Measurements on BaTiO3 (P4mm) find a formation enthalpy of -1660 kJ/mol, or -3.441 eV/atom (298 K, Barin's thermochemical tables). Calculations on tetragonal perovskite barium titanate with r²SCAN yield a formation enthalpy of -3.41 eV per atom.
Calculations on CuPt-ordered InGaP2 with r²SCAN yield a formation enthalpy of -0.40 eV per atom.